Relaxed structures from a DFT study of P on O's site in Ga2O3 (R-3c); P relaxed off the site, like an interstitial beside a vacancy

They can include metastable forms, forms that only their symmetry keeps from distorting, and reference structures, such as a clean host or a free molecule. Many lattices were held, and may come from another functional.

A supercell with the defect (32 Ga, 47 O and 1 P atoms, charge +5), relaxed in r2SCAN:
80
Lattice="-4.9964 -8.6539 0 -9.9927 0 0 -4.9964 -2.8846 -8.9768" pbc="T T T"
Ga -14.977 -8.645 -8.676
Ga -7.568 -4.315 -8.663
Ga -9.964 -8.595 -8.649
Ga -12.47 -4.382 -8.64
Ga -5.01 -2.876 -8.587
O -14.024 -10.111 -7.872
O -9.014 -10.093 -7.864
O -11.708 -8.788 -7.885
O -16.743 -8.724 -7.908
O -14.213 -7.062 -7.872
O -6.515 -5.724 -7.897
O -11.773 -2.764 -7.851
O -6.757 -2.751 -7.898
O -9.234 -7.075 -7.779
O -11.512 -5.772 -7.776
O -9.243 -4.451 -7.781
O -14.215 -4.413 -7.841
Ga -12.48 -7.247 -7.019
Ga -7.475 -7.145 -7.023
Ga -10.026 -2.882 -7.014
Ga -17.434 -9.963 -6.599
Ga -12.544 -10.131 -6.527
Ga -14.949 -5.789 -6.525
Ga -10 -5.777 -6.271
O -15.797 -10.238 -5.656
O -13.224 -8.543 -5.651
O -15.977 -7.171 -5.657
O -10.751 -10.298 -5.59
O -8.276 -8.577 -5.614
O -10.981 -7.255 -5.559
O -13.27 -5.854 -5.604
O -8.227 -5.885 -5.566
O -10.803 -4.19 -5.561
O -5.76 -4.135 -5.629
O -8.473 -2.886 -5.607
P -4.854 -2.891 -5.603
Ga -14.997 -8.649 -4.944
Ga -9.953 -8.637 -4.692
Ga -7.549 -4.296 -4.688
Ga -12.439 -4.461 -4.62
Ga -12.471 -7.279 -4.194
Ga -7.483 -7.178 -4.198
Ga -10.025 -2.889 -4.203
O -6.514 -8.651 -3.442
O -14.228 -7.345 -3.436
O -4.019 -4.33 -3.357
O -11.77 -3.004 -3.365
O -4.223 -1.352 -3.373
O -9.244 -1.316 -3.435
O -11.511 -8.701 -3.323
O -9.215 -7.359 -3.345
O -11.749 -5.697 -3.308
O -6.713 -5.634 -3.332
O -9.027 -4.313 -3.345
O -6.752 -3.017 -3.315
Ga -4.968 -5.827 -2.569
Ga -5.005 -2.892 -2.624
Ga -7.567 -1.455 -2.552
Ga -2.475 -1.387 -2.577
Ga -9.981 -5.78 -2.541
Ga -14.995 -8.658 -2.226
Ga -9.987 -8.617 -1.908
Ga -12.465 -4.358 -1.875
Ga -7.538 -4.334 -1.905
O -5.712 -4.344 -1.189
O -3.381 -2.784 -1.192
O -5.896 -1.533 -1.181
O -13.367 -8.762 -1.05
O -8.238 -8.824 -1.137
O -10.742 -7.081 -1.111
O -13.522 -5.77 -1.12
O -8.487 -5.771 -1.12
O -10.741 -4.464 -1.13
O -8.24 -2.72 -1.102
O -10.893 -1.354 -1.058
O -5.713 -7.206 -1.049
Ga -12.465 -7.183 -0.366
Ga -7.539 -7.207 -0.333
Ga -9.988 -2.925 -0.334
Ga -5.004 -2.882 -0.012

A supercell with the defect (64 Ga, 95 O and 1 P atoms, charge +5), relaxed in r2SCAN:
160
Lattice="9.9927 -5.7693 -4.4884 0 11.5386 -4.4884 9.9927 5.7693 4.4884" pbc="T T T"
Ga 9.984 5.772 -8.514
O 10.815 4.237 -7.808
Ga 12.586 7.344 -6.579
Ga 10.019 2.835 -6.513
Ga 7.424 7.204 -6.512
O 11.719 0.157 -5.62
O 9.017 1.466 -5.618
O 6.747 2.772 -5.605
O 11.709 2.817 -5.604
O 9.239 4.525 -5.627
O 14.21 4.453 -5.598
O 6.538 5.769 -5.61
P 10.142 5.769 -5.61
O 9.239 7.013 -5.592
O 4.249 7.083 -5.615
O 14.21 7.085 -5.621
O 11.709 8.72 -5.616
O 6.747 8.766 -5.614
O 9.017 10.072 -5.601
O 13.988 10.075 -5.622
Ga 9.975 0.015 -4.791
Ga 14.987 8.646 -4.783
Ga 5.01 8.654 -4.792
Ga 7.423 4.334 -4.707
Ga 10.019 8.703 -4.706
Ga 12.586 4.193 -4.641
Ga 9.969 -2.808 -4.17
Ga 7.481 1.443 -4.193
Ga 12.479 1.393 -4.192
Ga 4.975 5.788 -4.197
Ga 15.006 5.765 -4.193
Ga 17.43 10.047 -4.173
Ga 2.568 10.078 -4.164
Ga 7.498 10.102 -4.194
Ga 12.518 10.098 -4.188
O 10.962 -4.293 -3.352
O 10.749 -1.29 -3.362
O 8.472 0 -3.365
O 13.473 -0.001 -3.365
O 5.731 1.312 -3.372
O 10.749 1.29 -3.368
O 15.722 1.306 -3.351
O 3.257 3.034 -3.36
O 8.244 3.037 -3.386
O 10.962 4.292 -3.379
O 15.979 4.309 -3.368
O 3.254 5.646 -3.367
O 13.223 5.618 -3.421
O 10.815 7.3 -3.412
O 15.748 7.34 -3.368
O 0.784 7.358 -3.388
O 5.732 7.352 -3.366
O 3.499 8.647 -3.359
O 8.506 8.645 -3.377
O 13.492 8.66 -3.371
O 18.498 8.662 -3.354
O 5.756 9.967 -3.363
O 15.725 9.955 -3.365
O 18.21 11.637 -3.383
O 8.259 11.684 -3.37
O 13.247 11.661 -3.363
O 10.988 12.961 -3.353
O 8.244 -3.038 -3.345
O 13.235 2.962 -3.308
O 5.963 4.351 -3.344
O 8.217 5.67 -3.348
O 10.777 9.949 -3.342
O 3.23 11.689 -3.31
Ga 9.985 5.766 -2.706
Ga 9.969 2.807 -2.561
Ga 12.561 7.229 -2.566
Ga 7.437 7.26 -2.558
Ga 7.482 -1.444 -2.538
Ga 12.478 -1.394 -2.538
Ga 4.985 2.888 -2.547
Ga 15.006 2.871 -2.518
Ga 2.525 7.21 -2.542
Ga 17.491 7.205 -2.537
Ga 5.014 11.542 -2.538
Ga 9.995 11.541 -2.538
Ga 14.968 11.519 -2.533
Ga 5.008 0.005 -1.953
Ga 2.506 4.359 -1.955
Ga 7.493 12.971 -1.954
Ga 9.975 -0.016 -1.939
Ga 14.965 -0.006 -1.944
Ga 7.424 4.341 -1.918
Ga 12.511 4.252 -1.878
Ga 17.477 4.336 -1.948
Ga 4.994 8.66 -1.948
Ga 10.029 8.715 -1.908
Ga 15.002 8.653 -1.938
Ga 12.501 12.964 -1.942
O 9.263 4.338 -1.26
O 11.603 5.841 -1.258
O 9.141 7.115 -1.27
O 16.728 -0.164 -1.151
O 3.989 -1.411 -1.11
O 11.719 -0.158 -1.11
O 6.74 -0.139 -1.122
O 4.242 1.569 -1.127
O 9.223 1.6 -1.122
O 14.232 1.568 -1.111
O 1.483 2.911 -1.147
O 6.513 2.88 -1.12
O 11.476 2.858 -1.096
O 16.506 2.888 -1.122
O 4.239 4.2 -1.132
O 14.235 4.199 -1.115
O 19.216 4.169 -1.12
O 6.736 5.932 -1.091
O 16.733 5.908 -1.121
O 3.995 7.232 -1.109
O 13.982 7.18 -1.133
O 6.769 8.515 -1.12
O 11.756 8.504 -1.11
O 9.227 10.231 -1.114
O 14.242 10.225 -1.115
O 6.498 11.538 -1.121
O 11.5 11.538 -1.121
O 9.227 12.845 -1.128
O 6.769 14.561 -1.122
O 11.756 14.573 -1.132
O 1.611 -0.072 -0.985
O 19.256 1.43 -0.982
O 9.141 15.961 -0.973
Ga 2.518 1.517 -0.365
Ga 7.485 1.433 -0.294
Ga 12.499 1.41 -0.287
Ga 17.417 1.427 -0.324
Ga 4.973 5.774 -0.298
Ga 15 5.764 -0.289
Ga 7.493 10.105 -0.288
Ga 12.501 10.113 -0.3
Ga 10.029 14.361 -0.334
Ga 9.994 5.768 -0.143
Ga 10.019 2.825 0.311
Ga 5.013 2.897 0.275
Ga 14.978 2.88 0.305
Ga 7.425 7.214 0.315
Ga 12.526 7.261 0.303
Ga 9.995 11.535 0.295
O 15.956 1.417 1.102
O 5.986 1.459 1.125
O 13.25 2.735 1.118
O 3.242 2.807 1.065
O 8.285 2.814 1.124
O 10.76 4.442 1.124
O 5.729 4.462 1.108
O 15.724 4.457 1.13
O 8.463 5.769 1.123
O 13.405 5.769 1.123
O 10.76 7.096 1.122
O 8.285 8.723 1.122
O 10.988 10.116 1.111
O 8.259 11.393 1.128
Ga 7.425 4.324 1.931
Ga 12.526 4.277 1.943
Ga 10.018 8.713 1.934
Ga 9.994 5.77 2.389

A supercell with the defect (32 Ga, 47 O and 1 P atoms, charge +5), relaxed in HSE06:
80
Lattice="-4.9859 -8.6358 0 -9.9717 0 0 -4.9859 -2.8786 -8.9693" pbc="T T T"
Ga -14.943 -8.626 -8.666
Ga -7.55 -4.302 -8.653
Ga -9.939 -8.577 -8.636
Ga -12.444 -4.372 -8.626
Ga -4.996 -2.868 -8.582
O -13.995 -10.09 -7.866
O -8.994 -10.073 -7.86
O -11.679 -8.766 -7.879
O -16.704 -8.698 -7.904
O -14.179 -7.049 -7.866
O -6.502 -5.709 -7.891
O -6.738 -2.744 -7.899
O -9.211 -7.06 -7.774
O -11.488 -5.759 -7.77
O -14.185 -4.399 -7.837
O -9.221 -4.439 -7.777
O -11.746 -2.759 -7.841
Ga -12.449 -7.233 -7.018
Ga -7.457 -7.122 -7.021
Ga -10.005 -2.877 -7.012
Ga -17.389 -9.93 -6.601
Ga -12.522 -10.11 -6.525
Ga -14.91 -5.78 -6.521
Ga -9.978 -5.766 -6.256
O -15.763 -10.213 -5.655
O -15.939 -7.155 -5.656
O -10.729 -10.278 -5.587
O -8.257 -8.565 -5.609
O -13.197 -8.526 -5.65
O -10.953 -7.241 -5.551
O -8.211 -5.872 -5.559
O -13.241 -5.836 -5.599
O -10.779 -4.185 -5.553
O -5.748 -4.124 -5.623
O -8.452 -2.88 -5.603
P -4.85 -2.885 -5.602
Ga -14.964 -8.631 -4.951
Ga -9.924 -8.617 -4.687
Ga -7.538 -4.286 -4.682
Ga -12.404 -4.464 -4.609
Ga -12.442 -7.272 -4.187
Ga -7.463 -7.162 -4.19
Ga -10.004 -2.882 -4.195
O -6.501 -8.634 -3.439
O -14.196 -7.33 -3.433
O -4.01 -4.319 -3.353
O -11.744 -2.997 -3.365
O -4.214 -1.354 -3.367
O -9.222 -1.316 -3.431
O -11.487 -8.686 -3.32
O -9.192 -7.342 -3.342
O -11.72 -5.692 -3.303
O -6.695 -5.625 -3.329
O -9.009 -4.304 -3.341
O -6.735 -3.011 -3.306
Ga -4.954 -5.813 -2.574
Ga -4.993 -2.887 -2.625
Ga -7.55 -1.455 -2.553
Ga -2.471 -1.385 -2.582
Ga -9.957 -5.768 -2.542
Ga -14.963 -8.641 -2.23
Ga -9.965 -8.601 -1.899
Ga -12.439 -4.347 -1.864
Ga -7.518 -4.324 -1.896
O -5.698 -4.331 -1.188
O -3.374 -2.78 -1.192
O -5.88 -1.53 -1.179
O -8.22 -8.803 -1.138
O -10.72 -7.07 -1.109
O -13.49 -5.758 -1.12
O -8.465 -5.759 -1.119
O -10.719 -4.45 -1.13
O -8.222 -2.716 -1.1
O -10.866 -1.351 -1.059
O -13.339 -8.742 -1.05
O -5.698 -7.194 -1.049
Ga -12.44 -7.17 -0.376
Ga -7.518 -7.193 -0.341
Ga -9.967 -2.916 -0.341
Ga -4.992 -2.874 -0.009

A supercell with the defect (32 Ga, 47 O and 1 P atoms, charge +5), relaxed in PBEsol:
80
Lattice="-5.0039 -8.667 0 -10.0078 0 0 -5.0039 -2.889 -8.9679" pbc="T T T"
Ga -14.998 -8.657 -8.659
Ga -7.576 -4.321 -8.651
Ga -9.978 -8.608 -8.633
Ga -12.491 -4.385 -8.619
Ga -5.018 -2.879 -8.563
O -14.041 -10.126 -7.866
O -11.725 -8.8 -7.88
O -16.769 -8.736 -7.902
O -14.235 -7.067 -7.864
O -6.52 -5.732 -7.891
O -6.771 -2.753 -7.891
O -9.026 -10.107 -7.85
O -9.249 -7.083 -7.769
O -11.526 -5.777 -7.767
O -9.253 -4.46 -7.773
O -14.23 -4.406 -7.809
O -11.788 -2.764 -7.843
Ga -12.496 -7.256 -7.022
Ga -7.484 -7.153 -7.024
Ga -10.037 -2.887 -7.016
Ga -17.454 -9.974 -6.588
Ga -12.56 -10.146 -6.515
Ga -14.97 -5.797 -6.508
Ga -10.013 -5.787 -6.255
O -15.816 -10.256 -5.65
O -16.002 -7.181 -5.65
O -10.768 -10.311 -5.588
O -13.24 -8.553 -5.647
O -8.285 -8.588 -5.609
O -10.998 -7.266 -5.553
O -13.285 -5.866 -5.598
O -8.237 -5.898 -5.559
O -10.815 -4.195 -5.557
O -5.772 -4.145 -5.623
O -8.486 -2.89 -5.601
P -4.84 -2.897 -5.598
Ga -15.016 -8.662 -4.951
Ga -9.966 -8.652 -4.698
Ga -7.559 -4.302 -4.69
Ga -12.451 -4.471 -4.621
Ga -12.488 -7.293 -4.182
Ga -7.491 -7.19 -4.185
Ga -10.037 -2.892 -4.19
O -6.521 -8.668 -3.442
O -14.251 -7.357 -3.435
O -4.026 -4.336 -3.364
O -11.785 -3.012 -3.361
O -4.225 -1.365 -3.391
O -9.255 -1.315 -3.433
O -11.524 -8.716 -3.32
O -9.228 -7.375 -3.342
O -11.768 -5.705 -3.303
O -6.724 -5.642 -3.326
O -9.037 -4.319 -3.34
O -6.767 -3.022 -3.312
Ga -4.975 -5.834 -2.575
Ga -5.015 -2.896 -2.641
Ga -7.577 -1.457 -2.553
Ga -2.481 -1.392 -2.586
Ga -9.994 -5.789 -2.548
Ga -15.017 -8.672 -2.22
Ga -10.003 -8.629 -1.898
Ga -12.483 -4.363 -1.864
Ga -7.547 -4.339 -1.893
O -5.718 -4.354 -1.19
O -3.382 -2.787 -1.195
O -5.904 -1.534 -1.185
O -8.249 -8.841 -1.143
O -10.757 -7.09 -1.11
O -13.543 -5.778 -1.119
O -8.502 -5.78 -1.118
O -10.755 -4.473 -1.13
O -8.251 -2.721 -1.094
O -10.908 -1.357 -1.052
O -13.381 -8.778 -1.047
O -5.719 -7.215 -1.047
Ga -12.484 -7.195 -0.376
Ga -7.547 -7.22 -0.344
Ga -10.005 -2.93 -0.342
Ga -5.01 -2.884 -0.017
